DFT results

crystal	symmetry	system	functional	remark	result	observed
3R-CuGaO2	-	-	GW (G₀W₀@PBEsol)	-	computed E_gap 2.15 eV	band gap 2.55 eV (powder, optical absorption)
SrSiNb2O8	C2/m, #12	-	DFT-r2SCAN	without LO-TO splitting	maximum zone-center phonon frequency (no LO-TO splitting) 952 1/cm	-
Cu2S3	Fdd2	-	rev-vdW-DF2	doubtful: it includes the strain energy of another functional's geometry	formation energy from the elements -0.19 eV per atom	-
Li5AuCu4	Cmmm, #65	-	DFT-HSE06	-	N(E) within ~0.2 eV of EF 0.258 states/eV per atom	-
Zn3Mg2STe4	R3m, #160	-	r2SCAN+rVV10	doubtful: it includes the strain energy of another functional's geometry	formation energy from the elements -0.75 eV per atom	-
Mg3Ca	Fm-3m, #225	on the lattice of Mg3La	HSEsol	-	computed E_gap 0.00 eV	-
RuTiAl	I4mm, #107	-	DFT-PBEsol	-	bulk modulus B0 175 GPa	-
Ba4Mg4Cu3Ag	I4mm	-	DFT-r2SCAN	-	density ρ 4.255 g cm⁻³; average nearest-neighbor distance ⟨dNN⟩ 2.983 angstrom; unit-cell parameter a 6.324 angstrom; c-axis length 18.44 angstrom; average distance between Cu and its 4 nearest neighbours 2.747 angstrom; average distance between Ag and its 4 nearest neighbours 2.857 angstrom	-
NiPtPd8Bi2	C2/m, #12	at 1.5 GPa	DFT-PBEsol	without LO-TO splitting	maximum zone-center phonon frequency (no LO-TO splitting) 207 1/cm	-
VNi	P21/m, #11	-	MEAM (force field)	without LO-TO splitting	maximum zone-center phonon frequency (no LO-TO splitting) 345 1/cm	-
KBiSeTe	R3m, #160	-	DFT-PBEsol	-	electron effective mass m* 0.15 mₑ	-
Sr2AgP	R-3m	-	TM	-	electron effective mass m* 0.25 mₑ	-
Hf2SiO	P63/mmc, #194	+1.5% biaxial strain in the (0001) plane	DFT-PBEsol	doubtful	N(E) within ~0.2 eV of EF 0.316 states/eV per atom	-
Zr2CuPdAl2	C2/m	-	EAM (force field)	-	frequency of the lowest Γ-point optical mode (negative values denote imaginary frequencies) 41.50 1/cm	-
Ca2GaGe	Amm2, #38	-	DFT-r2SCAN	-	unit-cell parameter a 4.134 angstrom; b 4.442 angstrom; c-axis length 11.04 angstrom; density ρ 3.644 g cm⁻³; average nearest-neighbor distance ⟨dNN⟩ 2.857 angstrom	-
Zr2HfC3	Immm, #71	-	PET-MAD-S 1.6 (machine-learned potential)	-	formation energy from the elements -1.08 eV per atom	-
Ti4IrAg	P4/mmm	-	DFT-r2SCAN	-	N(E) within ~0.2 eV of EF 0.494 states/eV per atom; free-carrier plasma energy averaged over all directions 3.317 eV; intraband plasma energy for polarisation parallel to the basal plane 3.632 eV; Drude plasma frequency for light polarized along c 2.576 eV; direction-averaged ρλ 17.06 10⁻¹⁶ Ω m²; basal-plane ρλ 14.39 10⁻¹⁶ Ω m²	-
YLu3S8	P1, #1	-	DFT-HSE06	doubtful: it includes the strain energy of another functional's geometry	formation energy from the elements -1.87 eV per atom	-
TaAl3	P4/mmm, #123	-	r2SCAN+SOC	-	mean atomic volume 16.4 Å³ per atom	TaAl3 (I4/mmm): volume 15.75 Å³/atom (293 K, diffraction)
HfNbN2	P-3m1	-	DFT-PBEsol	without LO-TO splitting	maximum zone-center phonon frequency (no LO-TO splitting) 655 1/cm	-
BeHg3TeS3	R3m, #160	-	DFT-HSE06	-	unit-cell parameter a 8.143 angstrom; c-axis length 10.32 angstrom; density ρ 7.017 g cm⁻³; average nearest-neighbor distance ⟨dNN⟩ 2.310 angstrom; d_min(Hg–first shell) 2.489 angstrom; longest Hg–neighbour distance in the first coordination sphere 2.736 angstrom	-
Sn4TeSeS6	R3m	-	DFT-HSE06	-	E_mix (ref. Sn2SeS3 and Sn2TeS3, both R-3m) 3.933 meV/atom; reciprocal of the direction-averaged inverse hole effective mass 0.938 mₑ	-
SC16 GaAs	-	+0.75% biaxial strain in the (111) plane	GFN1-xTB (tight binding)	without LO-TO splitting	maximum zone-center phonon frequency (no LO-TO splitting) 228 1/cm	unstrained GaAs (F-43m): highest zone-centre phonon 267.5 cm⁻¹ (zone-centre TO phonon)
MgZn2As2	P-3m1, #164	-	RPA@r2SCAN	-	formation energy from the elements -0.45 eV per atom	-
SmRh3C	Pm-3m, #221	-	DFT-r2SCAN	doubtful: the cell isn't fully relaxed	mean atomic volume 14.7 Å³ per atom	-
ordered BaS0.25Se0.75	R-3m, #166	-	DFT-PBEsol	-	mean atomic volume 34.2 Å³ per atom	-
Rb2TlCO3F	P21/m, #11	-	optB86b-vdW	doubtful: it includes the strain energy of another functional's geometry	E_mix (ref. Tl3CO3F and Rb3CO3F, both P63/m) -13.37 meV/atom	-
Fe2NiTe3	R-3c, #167	-	DFT-r2SCAN	doubtful: the cell and its end members may not have kept one structure	E_mix (ref. FeTe and NiTe, both P63/mmc) 155.9 meV/atom	-
NaAcSbH	P-6m2, #187	+2% uniaxial strain along [0001]	rVV10	-	computed minimum direct energy gap 0.869 eV	-
Ga5NSb4	Cm, #8	-	r2SCAN+SOC	-	N(E) within ~0.2 eV of EF 0.064 states/eV per atom	-
Sr2IrH5	I4mm, #107	-	DFT-r2SCAN	-	reciprocal of the direction-averaged inverse hole effective mass 1.122 mₑ	-
CsBe4P3	P4/mmm	+1% uniaxial strain along [100]	DFT-PBEsol	without LO-TO splitting	maximum zone-center phonon frequency (no LO-TO splitting) 605 1/cm	-